Computed values

tetragonal In<sub>3</sub>Ru [P4<sub>2</sub>/mnm], +1.5% uniaxial strain along [110] / SevenNet-l3i5 (machine-learned potential) / mean atomic volume 23.3 Å^3/atom
half-Heusler ScPdSb [F-43m] / r2SCAN / mean atomic volume 21.3 Å^3/atom
monoclinic Ge<sub>2</sub>NbSi<sub>6</sub>W<sub>3</sub> [C2/m] / SevenNet-l3i5 (machine-learned potential) (remark: without LO-TO splitting) / top zone-centre optical mode 422 cm⁻¹
wurtzite AlN [P6<sub>3</sub>mc], +1.6% uniaxial strain along [0001] / r2SCAN / conduction-band effective mass 0.30 m_0
dhcp Al, +2% biaxial strain in the (0001) plane / PET-OMat-S (machine-learned potential) / mean atomic volume 16.8 Å^3/atom; vs measured: unstrained Al (Fm-3m): volume = 16.41 Å³/atom (diffraction)
L12 ScAl3 [Pm-3m] / PBEsol / mean atomic volume 16.9 Å^3/atom
rhombohedral Co<sub>4</sub>TiW [R-3m] / r2SCAN / total magnetic moment per atom 1.02 μB per atom
violarite (FeNi<sub>2</sub>S<sub>4</sub>) [Fd-3m] / LDA / calculated band gap 0.00 eV
Si6Ge3CSn2 [Cm] / r2SCAN / density of states N(E) averaged over approximately E<sub>F</sub> ± 0.4 eV 0.093 states/eV per atom
tetragonal perovskite O<sub>3</sub>PbTi, +2.4% uniaxial strain along [100] / HSEsol / calculated minimum vertical band gap 3.773 eV
rock-salt GeTe [Fm-3m], at 2 GPa / PBE0 (remark: doubtful: the step to a band edge, which was taken from another method's bands, may not hold here) / calculated minimum vertical band gap 0.768 eV
trigonal CdTe<sub>2</sub>Zn [P3m1], -0.75% uniaxial strain along [11-20] / PBE / calculated band gap 0.60 eV
monoclinic As<sub>3</sub>B<sub>5</sub>InN<sub>3</sub> [Cm] / PBEsol / average nearest-neighbor distance at the 3-coordinate In site 2.286 angstrom
monoclinic Al<sub>2</sub>As<sub>3</sub>Ga<sub>4</sub>P<sub>3</sub> [Cm] / HSE06@PBE / calculated band gap 1.71 eV
V3Fe3Ga2C2 [P-4m2] / PBE / formation energy per atom -0.20 eV per atom
WMoO6 [Pm], -1.5% biaxial strain in the (001) plane / revPBE (remark: doubtful) / conduction-band effective mass 0.67 m_0
monoclinic Al<sub>2</sub>N<sub>7</sub>Sc<sub>5</sub> [C2/m], -1.5% biaxial strain in the (001) plane, other dimensions held / PBEsol / ΔE vs. the undeformed cell 9.207 meV atom⁻¹ / average in-plane normal stress (+ tensile, − compressive) -9.084 GPa
h-BN / GFN1-xTB (tight binding) / mean atomic volume 9.2 Å^3/atom; vs measured: volume = 9.04 Å³/atom (diffraction)
Zr2GeSiO8 [I-4], -2% uniaxial strain along [100] / LDA / unit-cell edge length c 10.46 angstrom / calculated density 5.790 g/cm^3 / mean nearest-neighbour (NN) spacing 1.774 angstrom / minimum distance from Zr to its nearest neighbors 2.087 angstrom / longest Zr–neighbour distance in the first coordination sphere 2.300 angstrom / average transverse strain 0.682 %
monoclinic AlGa<sub>4</sub>InN<sub>6</sub> [Cm], +1% biaxial strain in the (010) plane / PBEsol / lattice parameter a 12.02 angstrom / b-axis length 3.200 angstrom / unit-cell edge length c 7.765 angstrom / calculated density 5.819 g/cm^3 / mean nearest-neighbour (NN) spacing 1.950 angstrom / minimum distance from Ga to its nearest neighbors 1.931 angstrom
MgZnO2 [P-6m2], -1.5% biaxial strain in the (10-10) plane / PBEsol / mean atomic volume 11.1 Å^3/atom
orthorhombic AlN<sub>5</sub>Sc<sub>3</sub>Y [Imm2], -1.2% biaxial strain in the (010) plane / r2SCAN / lattice parameter a 3.125 angstrom / b-axis length 4.626 angstrom / unit-cell edge length c 15.70 angstrom / calculated density 4.694 g/cm^3 / mean nearest-neighbour (NN) spacing 2.174 angstrom / minimum distance from Y to its nearest neighbors 2.314 angstrom
hexagonal C<sub>2</sub>Ta<sub>3</sub> [P6<sub>3</sub>/mmc] / PBE / calculated density 14.04 g/cm^3 / mean nearest-neighbour (NN) spacing 2.177 angstrom / lattice parameter a 3.153 angstrom / unit-cell edge length c 15.57 angstrom / d<sub>avg</sub> (Ta site to first-shell neighbours) 2.206 angstrom
CsRbF2 [P4/mmm] / AM05 / formation energy per atom -2.47 eV per atom